Computed values

| compound | symmetry | method | remark | result | experimental value |
|---|---|---|---|---|---|
| orthorhombic EuMgAu | Pnma, orthorhombic | PBE | - | largest local moment 6.78 μB; magnetisation μ0M 0.00 T; Fermi-level spin polarization magnitude 0.0 %; lowest energy among non-FM spin configurations, referenced to FM -1 meV per magnetic atom | - |
| tetragonal tungsten oxydichloride (WOCl2) | P42/mcm, tetragonal | r²SCAN+U+rVV10 | the magnetic order is undecided | largest local moment 1.21 μB; magnetisation μ0M 0.29 T; lowest energy among non-FM spin configurations, referenced to FM 0.0 meV per magnetic atom | - |
| tetragonal RaLaMn2O6 | P4/mmm, tetragonal | r²SCAN | - | largest local moment 3.00 μB; magnetisation μ0M 0.67 T; Fermi-level spin polarization magnitude 100 %; lowest energy among non-FM spin configurations, referenced to FM 23 meV per magnetic atom | - |
| tetragonal NaCeO2 | I41/amd, tetragonal | r²SCAN | - | largest local moment 0.92 μB; magnetisation μ0M 0.00 T; lowest energy among non-FM spin configurations, referenced to FM -1 meV per magnetic atom | ordered moment 0.57 μB (for Ce, 1.5 K, neutron powder diffraction) |
| Lu2MnPd2 | Immm | r²SCAN | - | largest local moment 4.04 μB; magnetisation μ0M 0.00 T; Fermi-level spin polarization magnitude 0.0 %; lowest energy among non-FM spin configurations, referenced to FM -52.2 meV per magnetic atom | - |
| tetragonal gadolinium aluminate (GdAlO3) | I4/mcm, tetragonal | r²SCAN | - | largest local moment 6.89 μB; magnetisation μ0M 0.00 T; lowest energy among non-FM spin configurations, referenced to FM -1 meV per magnetic atom | GdAlO3 (Pnma): ordered moment 6.1 μB (for Gd, below 0.83 of the Néel temperature, neutron diffraction) |
| hexagonal uranium nitride bromide (UNBr) | P63/mmc, hexagonal | r²SCAN+rVV10 | - | largest local moment 1.50 μB; magnetisation μ0M 0.00 T | - |
| Eu2NH2 | P-3m1 | r²SCAN | the magnetic order is undecided | largest local moment 6.34 μB; magnetisation μ0M 0.00 T; Fermi-level spin polarization magnitude 0.0 %; lowest energy among non-FM spin configurations, referenced to FM -1 meV per magnetic atom | - |
| hexagonal TiPtAl | P63/mmc, hexagonal | r²SCAN | - | largest local moment 0.40 μB; magnetisation μ0M 0.00 T; Fermi-level spin polarization magnitude 0.0 %; lowest energy among non-FM spin configurations, referenced to FM -5 meV per magnetic atom | - |
| monoclinic Pb4GdTe5 | C2/m, monoclinic | r²SCAN+rVV10 | the magnetic order is undecided | largest local moment 6.94 μB; magnetisation μ0M 0.23 T; Fermi-level spin polarization magnitude 25 %; lowest energy among non-FM spin configurations, referenced to FM 1 meV per magnetic atom | - |
| cubic Fe2VSi | Fm-3m, cubic | r²SCAN | - | largest local moment 1.45 μB; magnetisation μ0M 0.00 T; Fermi-level spin polarization magnitude 0.0 %; lowest energy among non-FM spin configurations, referenced to FM -88 meV per magnetic atom | - |
| monoclinic Fe2Ge3As3 | C2, monoclinic | r²SCAN | - | largest local moment 2.93 μB; magnetisation μ0M 0.00 T; lowest energy among non-FM spin configurations, referenced to FM -118.4 meV per magnetic atom | - |
| YFeCoGe2 | I-4m2 | r²SCAN | - | largest local moment 2.83 μB; magnetisation μ0M 0.61 T; Fermi-level spin polarization magnitude 27 %; lowest energy among non-FM spin configurations, referenced to FM 14 meV per magnetic atom | - |
| tetragonal cuprous ferrite (CuFeO2) | P41, tetragonal | r²SCAN | - | largest local moment 3.54 μB; magnetisation μ0M 0.00 T; lowest energy among non-FM spin configurations, referenced to FM -343 meV per magnetic atom | CuFeO2 (delafossite, rhombohedral, R-3m): saturation moment per atom 1.25 μB (powder, in a saturating field, 8 K, pulsed-field magnetization); CuFeO2 (R-3m): ordered moment 4.4 μB (for Fe, by neutron diffraction) |
| orthorhombic Sc2TiNi2Si3 | Cmcm, orthorhombic | PBE | - | largest local moment 0.36 μB; magnetisation μ0M 0.07 T; Fermi-level spin polarization magnitude 27 %; lowest energy among non-FM spin configurations, referenced to FM 6 meV per magnetic atom | - |
| CuO | P6422 | r²SCAN | - | largest local moment 0.53 μB; magnetisation μ0M 0.00 T; lowest energy among non-FM spin configurations, referenced to FM -87.3 meV per magnetic atom | CuO (C2/c): ordered moment 0.65 μB (for Cu) |